Computed values

Li₂Fe₂Ru₂O₉ [P3c1] was studied in HSE06, where its calculated minimum direct band gap equals 2.16 eV.
Within r2SCAN+rVV10, Ru₂Pd₃Sb₅ [C2/m] is found to have a ΔE_f of -0.3 eV/atom.
TaVSbTe₆ [P2] was studied in r2SCAN+rVV10 (remark: the magnetic order is undecided), where its maximum local magnetic moment equals 1.98 Bohr magnetons, its spontaneous magnetization equals 0.07 T and its magnitude of the spin polarization at the Fermi level equals 53 %.
Within r2SCAN+rVV10, NbMn2 [P63/mmc] is found to have a rigidity modulus of 104 GPa and a Young's modulus of 239 GPa.
Within r2SCAN+rVV10, ScBi [P6₃/mmc] is found to have a magnetization M of 0.0 μB per atom.
Cu₂Be₂O₅ [P1] was studied in r²SCAN, where its density ρ equals 4.29 g/cm3, its energy above the convex hull of competing phases equals 48 meV per atom, its cohesive energy equals 4.91 eV/atom and its D(E_F) equals 0.06 per eV per atom.
W₃Ru₃Cd [Cm] was studied in r²SCAN (remark: the magnetic order is undecided), where its maximum local magnetic moment equals 0.33 Bohr magnetons, its spontaneous magnetization equals 0.01 T, its magnitude of the spin polarization at the Fermi level equals 0.00 % and its energy gain of the FM state over the most stable alternative spin configuration equals 0.0 meV per magnetic atom.
Within r²SCAN, the (110) surface of TiVZn6 [Fm-3m] is found to have a WF of 4.2 eV.
Within r2SCAN+DMFT at 600 K with a fixed double counting, Nb₁₂WMn₃ [Fm3̄] (double counting: fixed, bands: r2scan, kelvin: 600) is found to have a magnetic-ion share of the DMFT DOS at the gap edge where that share is smaller (0 if gapless or if a wide band sets the gap) of 0.00 %.
HgMnS₂ [Pna2₁] was studied in r²SCAN, where its ΔE_f equals -0.7 eV/atom.
Si₃PH₆ [I2₁3] was studied in r²SCAN, where its ΔE_f equals 0.0 eV/atom.
Ni₂Pd₁₆B₃ [C2/m] was studied in r²SCAN, where its bulk modulus B equals 171 GPa.
Within r2SCAN+rVV10, La₃As₄ [I4/mmm] is found to have a magnetization M of 0.0 μB per atom.
MgAl₂O₄ [R3m] was studied in r²SCAN, where its average volume per atom equals 10 Å³ per atom. When MgAl2O4 (Fd-3m) is measured, the volume is 9.87 Å³/atom (diffraction).
Mg₂Zn₂SiN₄ [Pbca] (NM calculation) was studied in r²SCAN, where its average volume per atom equals 12 Å³ per atom.
NdAlBi2 [I4122] was studied in r2SCAN+rVV10, where its average volume per atom equals 29 Å³ per atom.
Within r2SCAN+rVV10, In₂WO₇ [P1̄] is found to have a ΔE_f of -1.9 eV/atom.
Within r²SCAN, MnCoNi₂Be₂ [P4mm] is found to have a maximum local magnetic moment of 3.58 Bohr magnetons, a spontaneous magnetization of 0.16 T, a magnitude of the spin polarization at the Fermi level of 51 % and an energy gain of the FM state over the most stable alternative spin configuration of -97 meV per magnetic atom.
Within r²SCAN, BaLa₃As₃S [P4/mmm] is found to have a ΔE_f of -1.9 eV/atom.
Within PBEsol+DMFT at 600 K with a fixed double counting, Co₆Ir₂B [P4₂/m] (double counting: fixed, bands: pbesol, kelvin: 600) is found to have a magnetic-ion share of the DMFT DOS at the gap edge where that share is smaller (0 if gapless or if a wide band sets the gap) of 0.00 % and a mean long-time local moment on cobalt in dynamical mean-field theory of 1.07 Bohr magnetons.
Within r2SCAN+rVV10, Bi2RuO7 [Ima2] is found to have a magnetization M of 0.0 μB per atom.
Ca₃LaMnBi₅ [R3̄m] was studied in r²SCAN, where its maximum local magnetic moment equals 4.40 Bohr magnetons, its spontaneous magnetization equals 0.00 T, its magnitude of the spin polarization at the Fermi level equals 0.00 % and its energy gain of the FM state over the most stable alternative spin configuration equals -113 meV per magnetic atom.
LiCrSi2O6 [C2/c] was studied in r2SCAN+U+rVV10, where its ΔE_f equals -2.8 eV/atom.
PbRhO₃ [Cmcm] was studied in r²SCAN, where its magnetization M equals 0.0 μB per atom.
LaTiAs₂ [Fd3̄m] was studied in r2SCAN+rVV10, where its magnetization M equals 0.0 μB per atom.
Within r²SCAN, Fe₂Se₃ [C2/c] is found to have an average volume per atom of 25 Å³ per atom.
BeSi₂O₅ [P1̄] was studied in r2SCAN+rVV10, where its density ρ equals 2.42 g/cm3, its energy above the convex hull of competing phases equals 44 meV per atom and its cohesive energy equals 6.48 eV/atom.
SnGeS3 [P21/m] was studied in r2SCAN+rVV10, where its ΔE_f equals -0.4 eV/atom.
Within r2SCAN+rVV10, CsEu2F7 [Fd-3m] (remark: the magnetic order is undecided) is found to have a magnetization M of 0.0 μB per atom.
TiNiGe [P6₃mc] was studied in r²SCAN, where its density ρ equals 6.84 g/cm3, its energy above the convex hull of competing phases equals 42 meV per atom and its cohesive energy equals 5.11 eV/atom. Experimentally, TiNiGe (NiTiSi type, Pnma) has a density of 7.11 g/cm³ (293 K, X-ray density, X-ray diffraction).
Within HSE06, Tl₃Mg₂OsO₉ [P3̄c1] is found to have a calculated band-gap energy of 1.1 eV.
Within r²SCAN, Be3SiB2 [P42/nmc] is found to have a magnetization M of 0.0 μB per atom.